First-principles data

| crystal | space group | case | experiment | functional | remark | result |
|---|---|---|---|---|---|---|
| tetragonal Ba8O(O2)7 | #107 | - | - | DFT-r2SCAN | - | average volume per atom 17.2 Å³ per atom |
| Ag2Pt2O7 | Fd-3m | - | - | DFT-r2SCAN | - | formation energy from the elements -0.41 eV/atom |
| rhombohedral CuIn2Al2F15 | #167 | - | - | r2SCAN+rVV10 | - | D_calc 4.50 g cm⁻³; energy relative to competing phases 12 meV atom⁻¹; cohesive energy 4.54 eV/atom |
| tetragonal SrAl2Si4S12 | #124 | - | - | r2SCAN+rVV10 | - | average volume per atom 25.0 Å³ per atom |
| rhombohedral boron monoxide (BO) | #166 | - | - | r2SCAN+D4 | - | shear modulus of elasticity 29 GPa; E 72 GPa |
| orthorhombic ordered Ba0.5Sr0.5MgTaN3 | #59 | - | - | DFT-r2SCAN | - | total magnetic moment per atom 0.00 μB/atom |
| (20-21)-oriented hexagonal Sc2Ti3B2C4 surface | #194 | - | - | DFT-r2SCAN | perhaps lowered by a distortion | surface formation energy 2.73 J/m^2 |
| Ir2GaAl | P4/mmm | - | - | DFT-r2SCAN | - | formation energy from the elements -0.72 eV/atom |
| orthorhombic Sn12Ge3IrO31F | #42 | - | - | DFT-HSE06 | - | average volume per atom 11.5 Å³ per atom |
| HgBeO2 | P21 | - | - | r2SCAN+rVV10 | - | D_calc 8.44 g cm⁻³; energy relative to competing phases 77 meV atom⁻¹; cohesive energy 4.24 eV/atom |
| (110)-oriented orthorhombic Tb5Ag2Sb surface | #33 | - | - | r2SCAN+rVV10 | - | surface formation energy 1.21 J/m^2 |
| rhombohedral PbFe6(SO4)4(OH)12 | #166 | - | - | r2SCAN+U+rVV10 | - | formation energy from the elements -1.47 eV/atom |
| tetragonal GaTi2GeTe2 | #115 | - | - | DFT-r2SCAN | - | D_calc 7.02 g cm⁻³; energy relative to competing phases 85 meV atom⁻¹; cohesive energy 4.03 eV/atom; DOS at EF 0.27 per eV per atom |
| Mn2TiO5 | Cmcm | - | - | r2SCAN+U | - | average volume per atom 11.6 Å³ per atom |
| hexagonal CaPd2B | #180 | - | - | DFT-r2SCAN | - | formation energy from the elements -0.57 eV/atom |
| orthorhombic Ba4Ru3O10 | #64 | - | - | DFT-HSE06 | - | calculated Eg^dir 1.59 eV |
| triclinic Zr2VW2ReO16 | #1 | - | - | DFT-HSE06 | - | calculated Eg^dir 3.62 eV |
| hexagonal SrAgAs | #194 | - | volume 24.55 Å³/atom (diffraction) | r2SCANh | - | average volume per atom 24.8 Å³ per atom |
| hexagonal BaLaF5 | #194 | - | - | r2SCAN+U | - | shear modulus of elasticity 25 GPa; E 69 GPa |
| (110)-oriented B2 ruthenium monosilicide surface | - | - | - | RPBE | on (110), next to Ru | transition-state energy ETS for dissociative adsorption of H2 with the RPBE functional 0.12 eV; dissociative chemisorption energy of H2 with fragments on neighbouring sites at the RPBE level 0.09 eV |
| Ni3CuN | Pm-3m | compare: elements | - | DFT-PBEsol | - | volume V from the PBE functional revised for solids (PBEsol) 10.00 Å³ per atom; PBEsol formation energy -0.064 eV/atom; highest PBEsol on-site magnetic moment 0.00 μ_B |
| hexagonal CaScHf3N5 | #186 | - | - | DFT-r2SCAN | - | total magnetic moment per atom 0.00 μB/atom |
| CaYFe2O6 | P21/m | - | - | r2SCAN+U | - | D_calc 5.06 g cm⁻³; energy relative to competing phases 6 meV atom⁻¹; DOS at EF 0.16 per eV per atom |
| cubic Cu2WTe4 | #217 | - | - | DFT-r2SCAN | - | average volume per atom 38.1 Å³ per atom |
| Rh2Ge3Te3 | P1 | - | - | r2SCAN+rVV10 | - | shear modulus of elasticity 60 GPa; E 151 GPa |
| monoclinic Sn2Nb2O7 | #15 | - | - | r2SCAN+rVV10 | - | total magnetic moment per atom 0.00 μB/atom |
| orthorhombic CuPS | #62 | - | - | DFT-r2SCAN | - | formation energy from the elements -0.22 eV/atom |
| monoclinic Ba7Hf4O13(O2)2 | #15 | - | - | DFT-HSE06 | - | calculated Eg 4.82 eV |
| triclinic ordered Cs0.5Li0.5Ni6SbO9 | #1 | - | - | r2SCAN+U | - | total magnetic moment per atom 0.12 μB/atom |
| cubic CoCu12 | #204 | - | - | DFT-PBEsol | - | incompressibility 159 GPa |
| Zn7Be24GeTe32 | Cm | - | - | r2SCANh | - | calculated Eg 1.73 eV |
| (10-11)-oriented hexagonal W2OsN surface | #194 | - | - | DFT-r2SCAN | - | surface formation energy 3.27 J/m^2 |